Calculated properties

Crystal	Space group	Case	expt.	Theory	Remark	Result
orthorhombic WTiO$_{4}$	Cmmm, No. 65	-	-	PBE	-	volume 11.0 Å³ per atom
cubic VCo$_{2}$Si	Fm-3m, No. 225	(110) slab, 8.0 Å thick	-	RPBE	-	work function 4.27 eV
monoclinic Ga$_{4}$PAsSb$_{2}$	Cm, No. 8	(010) slab, 8.3 Å thick	-	PET-OMat-S (machine-learned potential)	-	surface energy 0.47 J/m²
Au6AsPS6	R3	-	-	PBEsol	-	density 8.559 g/cm³; mean distance to the nearest neighbour 2.272 Å; lattice constant a 10.53 Å; lattice constant c 8.970 Å; mean distance from P to its 3 nearest neighbours 2.191 Å; mean distance from As to its 3 nearest neighbours 2.338 Å
orthorhombic BaCa$_{3}$Zn$_{2}$N$_{4}$	Amm2, No. 38	carbon substituting for nitrogen (site 2 of 4), 1 out of 12	-	PBE	-	substitution energy 2.70 eV
matlockite (PbFCl)	P4/nmm, No. 129	-	optical gap = 4.59 eV (single crystal, transmission edge)	HSE06@PBE	-	calculated band gap 4.43 eV
wurtzite AlP	-	(10-10) slab, 13.4 Å thick	-	r2SCAN	-	electron affinity 3.88 eV
orthorhombic Na$_{2}$CrO$_{4}$	Cmcm, No. 63	-	-	PBEsol	doubtful	mean electron mass 3.91 electron masses